Compound; Space group; Case; Method; Remark; Result; lab value
PtTe2; P-3m1; -; GGA-PBEsol; -; volume 24.3 Å³ per atom; volume 24.43 Å³/atom (diffraction)
β-PbO2; P4_2/mnm; (0 0 1) facet, 5.1 Å film; HSE06 hybrid DFT; -; electron affinity 6.00 eV; -
Ga2Ag3Sr; P6/mmm; neutral Sr interstitial (Sr_i), 36-atom cell; r2SCAN meta-GGA; -; largest shift of a host atom 1.004 Å; -
Ga2Ba3Ge2; Immm; -; HSEsol; -; density of states within about 0.2 eV of the Fermi level 0.283 states/eV per atom; -
GaTa2C MAX phase; -; Li replacing Ga (Li_Ga), 1 in 8; PET-OMat-S (machine-learned potential); -; substitution energy 1.17 eV; -
Cu4Al3; R-3; -; r²SCAN+D3(BJ)-ATM; -; density of states within about 0.4 eV of the Fermi level 0.171 states/eV per atom; -
Ni6Pt; R-3m; -; r2SCAN meta-GGA; -; "density of states within about 0.2 eV of the Fermi level 1.096 states/eV per atom; spin polarisation near the Fermi level -73.88 %; largest spin moment on one atom 0.869 μB"; -
zinc-blende ZnO; -; Pd replacing Zn (Pd_Zn), 1 in 16; r2SCAN meta-GGA; -; "net spin moment of the cell 2.031 μB; largest spin moment on one atom 1.140 μB"; -
PdTa; P4/nmm; Ga replacing Pd (Ga_Pd), 1 in 16; HSE06 hybrid DFT; -; density of states within about 0.4 eV of the Fermi level 0.446 states/eV per atom; -
BeZnTe2; P3m1; neutral Te-on-Zn antisite, 36-atom cell, from the pure elements; GGA-PBEsol; -; defect formation energy 2.92 eV; -
AgZn4; C2/m; (001) surface, 16.5 Å film; r2SCAN meta-GGA; -; "mean distance to the nearest neighbour 2.622 Å; distance between the film's outermost nuclei 15.47 Å; shortest distance between two atoms 2.464 Å"; -
GaTi6Si; P-6m2; As replacing Si (As_Si), 1 in 6; HSE06 hybrid DFT; -; density of states within about 0.4 eV of the Fermi level 0.556 states/eV per atom; -
NiNbZrP; P2_1/m; (0 1 0) facet, 7.1 Å film; GGA-PBEsol; -; surface energy 2.52 J/m²; -
IrMgRbCl6; P312; -; SevenNet-l3i5 (machine-learned potential); -; bulk modulus 23 GPa; -
Nb4W3Mo4; C2/m; (110) surface, 4.4 Å film; r2SCAN meta-GGA; -; density of states within about 0.2 eV of the Fermi level 1.083 states/eV per atom; -
LiBaP; P63/mmc; -; HSE06 hybrid DFT; -; "calculated widest gap near the Fermi level 1.701 eV; calculated gap between filled and empty levels 1.701 eV"; -
AgPdV2S4; P-3m1; neutral Pd on the Ag site (Pd_Ag), 32-atom cell, from the pure elements; PET-OMat-S (machine-learned potential); -; defect formation energy -0.29 eV; -
Ag5Pd3Al; Imm2; -; DFT-LDA; doubtful: it includes the strain energy of another functional's geometry; energy of formation -0.18 eV per atom; -
Ga5In3Se6S2; Pm; neutral vacancy on the S sublattice (V_S) (next to 3 Ga), 32-atom cell, from the pure elements; DFT-LDA; doubtful: it includes the strain energy of another functional's geometry; defect formation energy 3.08 eV; -
Ni2RhTa; P4/mmm; -; r2SCAN meta-GGA; -; "elastic constant C33 363.9 GPa; elastic constant C44 153.8 GPa; Poisson's ratio (Hill average) 0.290; longitudinal speed of sound in a polycrystal 5.702 km/s; transverse speed of sound in a polycrystal 3.098 km/s; elastic Debye temperature 439.1 K"; -
AsP; P3m1; nanosheet, 2 layers; rVV10; doubtful; electron affinity 4.91 eV; -
FeRh2Ti; C2/m; -; PBEsol+DMFT; -; "largest lasting moment of a d shell in the paramagnet 1.915 μB; largest instantaneous moment of a d shell 2.417 μB; mass enhancement of the quasiparticles 3.145"; -
VCs2F4; I4/mmm; (1 0 0) facet, 6.3 Å film; HSE03; not the ground state; largest spin moment on one atom 2.440 μB; -
PdBaGe2; R-3m; (10-10) facet, 12.4 Å film; DFT-LDA; doubtful: it includes the strain energy of another functional's geometry; surface energy 1.09 J/m²; -
Pb2NaLiBr4Cl2; P1; -; PET-OMat-S+D3(BJ) (machine-learned potential); -; "transverse speed of sound in a polycrystal 1.239 km/s; elastic Debye temperature 134.7 K"; -
Pt9Hf2Sc; P4/mmm; neutral vacancy on the Hf sublattice (V_Hf), 24-atom cell; GGA-PBEsol; -; density of states within about 0.4 eV of the Fermi level 0.620 states/eV per atom; -
TaZrC2; P4/nmm; (1 0 0) facet, 9.6 Å film; HISS; doubtful: it includes the strain energy of another functional's geometry; surface energy 3.66 J/m²; -
Co2MnTa; Fm-3m; (1 1 0) facet, 6.2 Å film; GGA-PBEsol; -; "density of states within about 0.2 eV of the Fermi level 0.714 states/eV per atom; spin polarisation near the Fermi level 0.53 %; largest spin moment on one atom 3.562 μB"; -
Tl2SeCl2Br4; I4/m; neutral vacancy on the Se sublattice (V_Se), 36-atom cell; DSH; doubtful: the cell's symmetry or starting geometry may have kept it from a lower structure; "calculated widest gap near the Fermi level 1.855 eV; calculated gap between filled and empty levels 1.855 eV"; -
V3B2; P4/mbm; Cu replacing vanadium (Cu_V) (6-fold site), 16.7% Cu; r2SCAN meta-GGA; -; density of states within about 0.4 eV of the Fermi level 0.581 states/eV per atom; -
MnCoGe; P63/mmc; (10-10) surface, 10.4 Å film; DFT-LDA; doubtful: it includes the strain energy of another functional's geometry; surface energy 2.52 J/m²; -
GaAu; Pnma; Al replacing Ga (Al_Ga), 1 in 16; HSE06 hybrid DFT; doubtful: it relaxed to a cell whose proportions differ from the given one's by over 8%; density of states within about 0.4 eV of the Fermi level 0.217 states/eV per atom; -